Calculated properties

When YSc3In2N6 (Cm, no. 8) (ε_[100] = -1.5%, uniaxial) is calculated with MACE-MPA-0 (machine-learned potential), the volume is 12 Å³/atom.
We ran PBE on NiPt3Si4 (Pm, no. 6) (under biaxial strain of -1.2% in the (001) plane) and found that its volume is 14 Å³/atom.
We ran r2SCAN on Cr3Mn3Pt2 (P-6m2) (remark: doubtful: it includes the strain energy of another functional's geometry) and found that its formation energy is 0.2 eV/atom.
We ran SevenNet-0+D3(BJ) (machine-learned potential) on LaNdO3 (P3m1, no. 156) (under biaxial strain of +1% in the (0001) plane) and found that its volume is 16 Å³/atom.
When InGaAl4P6 (C222, no. 21) (ε_[010] = +1.5%, uniaxial) is calculated with WC, the hole mass (harmonic mean over directions) is 0.292 m_e.
We ran PBE on AuAlSbCl (R3m) (at 1.5 GPa) and found that its density of states within about 0.2 eV of the Fermi level is 0.352 states/eV per atom and its mean Fermi velocity is 6.846 10⁵ m/s.
When Pd3Ni5Si8 (Pm, no. 6) (under biaxial strain of -3% in the (010) plane) is calculated with PW91, the density of states within about 0.4 eV of the Fermi level is 0.280 states/eV per atom.
We ran PET-OMAD-S (machine-learned potential) on Cd6ZnS7 (Cm, no. 8) and found that its volume is 24 Å³/atom.
When InGa2AlO6 (Cm) (+0.8% biaxial strain in the (001) plane) is calculated with HSE06@PBE, the theoretical band gap is 4.0 eV.
We ran PBE on La2MgPb (P63/mmc) and found that its density of states within about 0.2 eV of the Fermi level is 0.780 states/eV per atom.
We ran PBEsol on zinc-blende cadmium(II) sulfide (ε_[001] = +1%, uniaxial) and found that its energy relative to the unstrained cell is 0.141 meV/atom and its uniaxial stress, positive in tension is 0.285 GPa.
When chalcopyrite AISe (under biaxial strain of +1% in the (001) plane) is calculated with LDA, the lowest optical phonon at the zone centre (negative if imaginary) is 27.97 cm⁻¹.
When anatase titanium(IV) oxide is calculated with PBEsol, the volume is 11 Å³/atom. In the lab, it shows a volume of 11.37 Å³/atom (298 K, diffraction).
When Cd5ZnS5Se (P3m1, no. 156) (at a pressure of 0.5 GPa) is calculated with PBE (remark: without LO-TO splitting), the highest zone-center phonon is 288 cm-1.
We ran PET-OMat-S (machine-learned potential) on Li2VSe2 (P-4m2) (P-4m2 order with 67% unlike pairs) and found that its volume is 21 Å³/atom.
When AlB2-type calcium disilicide is calculated with vdW-DF, the volume is 22 Å³/atom. Measurements on CaSi2 (P-3m1) find a volume of 22.25 Å³/atom (diffraction).